AgAl in P-6m2; PET-OMat-S (machine-learned potential); volume: 16.8 Å³/atom; vs experiment: AgAl (R-3m): volume 17.18 Å³/atom (diffraction)